DFT results

With DFT (r2SCAN), we obtain for Ge4SSeTe2 in C2/m an average nearest-neighbor distance at the 6-coordinate Ge site of 2.872 Å.

Calculations on Bi2La4LuSb2Zr3 in #5 with PET-OMat-S (machine-learned potential) yield a formation energy per atom of -0.70 eV/atom.

With DFT (r2SCAN), we obtain for Co9Ta2W in #160 (+1.5% biaxial strain in the (10-10) plane) an average DOS within approximately ±0.4 eV of the Fermi level of 0.853 states/eV per atom, a strain energy Es of 8.269 meV/atom and a mean in-plane stress σ∥ (positive = tensile) of 7.641 GPa.

Calculations on tantalum digermanide in #139 with hybrid DFT (HSE06) yield an incompressibility of 167 GPa.

With hybrid DFT (HSE06), we obtain for BaCa2FGaO4 in #140 a cell volume per atom of 13.7 Å³ per atom.

Calculations on Ag2NiSn4 in #12 with optPBE-vdW yield a cell volume per atom of 22.5 Å³ per atom.

With DFT (PBEsol), we obtain for BiHg2O6Sb in #148 a calculated minimum direct band gap of 1.958 eV.

With PET-OMat-S (machine-learned potential), we obtain for gallium antimonate in #12 (+2.25% shear strain between [010] and [001]) a strain energy Es of 0.910 meV/atom and a σ_shear of 0.993 GPa.

With DFT (PBEsol), we obtain for ScPTe in P4/nmm a calculated VBM–CBM gap of 0.00 eV.

Calculations on AgAu2Ba4CuO8 in #139 with DFT (r2SCAN) yield a lattice parameter a of 5.547 Å, a cell length c of 18.26 Å, a density of 7.347 g/cc and an avg. NN distance rNN of 2.156 Å.

Calculations on rock-salt cadmium(II) sulfide in #225 (+1.2% biaxial strain in the (111) plane) with DFT (PBEsol) yield a cell volume per atom of 19.9 Å³ per atom. Experimentally, unstrained CdS (F-43m) has a volume of 24.81 Å³/atom (diffraction).

With r2SCAN+SOC, we obtain for C24H56BiI9N4 in P-1 a calculated minimum direct band gap of 2.167 eV. In experiments on it, the optical gap is 1.58 eV (absorption onset).

Calculations on CaGaLaSn in #38 with r2SCAN+SOC yield a cell volume per atom of 29.4 Å³ per atom.

Calculations on AlMnSi in #129 with DFT (PBEsol) yield an elastic modulus C13 of 93.02 GPa, an elastic modulus C33 of 304.1 GPa, an elastic modulus C44 of 62.60 GPa, a largest on-site spin moment of 1.601 Bohr magnetons, a magnetocrystalline anisotropy per atom (positive favours an easy axis over an easy plane) of 0.089 meV/atom and a MAE per unit volume (positive for easy-axis anisotropy) of 1.044 MJ/m³.

Calculations on Fe5Sn in #65 with WC yield a magnetic moment of 1.96 Bohr magnetons per atom.

With GLLB-SC, we obtain for ordered MgS0.25Se0.75 in #38 (+2.4% biaxial strain in the (001) plane) a hole effective mass mh* harmonically averaged over directions of 0.732 m₀.

Calculations on C8H6BrN3O2 in P-1 (+2.4% biaxial strain in the (001) plane) with r2SCAN+D3(BJ) (remark: doubtful) yield a me* of 5.78 m₀.

With DFT (PBEsol), we obtain for Sc8Se3Si4Te in #166 a formation energy per atom of -1.15 eV/atom.

With HSE06+D3, we obtain for C10H8N2S2 in #14 (at 6 GPa) a lattice parameter a of 7.990 Å, a cell parameter along the b axis of 6.097 Å, a cell length c of 8.503 Å, a density of 1.942 g/cc, an avg. NN distance rNN of 1.231 Å and a distance from sulfur to the closest atom in its first coordination shell of 1.707 Å.

Calculations on Co10CuNi in #8 with DFT (r2SCAN) yield a magnetic moment of 1.51 Bohr magnetons per atom.

With DFT (r2SCAN), we obtain for Au6Sn5 in #15 a cell volume per atom of 22.6 Å³ per atom.

With hybrid DFT (HSE06), we obtain for Ca6Cd2N in #225 a formation energy per atom of -0.41 eV/atom.

Calculations on BaGa6Pd in #123 (+2% biaxial strain in the (001) plane, other dimensions held) with MS2 yield a calculated VBM–CBM gap of 0.00 eV.

Calculations on InPd6V in #123 with DFT (PBEsol) yield a magnetic moment of 0.02 Bohr magnetons per atom.

With HSE06+D3, we obtain for monoclinic benzene (C6H6) in P21/c (at 3 GPa) a lattice parameter a of 5.262 Å, a cell parameter along the b axis of 5.227 Å, a cell length c of 7.314 Å, a density of 1.368 g/cc, an avg. NN distance rNN of 1.080 Å and a distance from carbon to the closest atom in its first coordination shell of 1.080 Å.

With r2SCAN+D3(BJ), we obtain for carbon diselenide in #136 (at 4.5 GPa) (remark: doubtful) a hole effective mass mh* harmonically averaged over directions of 0.477 m₀.

With r2SCAN+D3(BJ), we obtain for C12H6N2O2S2 in #14 (at 6 GPa) (remark: doubtful) a me* of 1.39 m₀.

With HSE12, we obtain for C10H2I2O2S2 in #14 (at 1.5 GPa) (remark: doubtful) a me* of 2.08 m₀.

Calculations on Al5As4B2Bi3 in #160 (at 1 GPa) with SCAN+rVV10 yield a cell volume per atom of 23.2 Å³ per atom.

Calculations on C8H4N2S2 in P21/c with rVV10 yield a lowest zone-center optical phonon frequency (negative if imaginary) of 36.03 cm^-1.

Calculations on HfNbSnTi in #99 (+1.6% biaxial strain in the (001) plane, other dimensions held) with PET-OMAD-S (machine-learned potential) yield a strain energy Es of 7.613 meV/atom and a mean in-plane stress σ∥ (positive = tensile) of 3.878 GPa.

With hybrid DFT (HSE06), we obtain for Cs4K2SbP in P-6m2 (+2% uniaxial strain along [0001], other dimensions held) (remark: doubtful) a hole effective mass mh* harmonically averaged over directions of 1.452 m₀.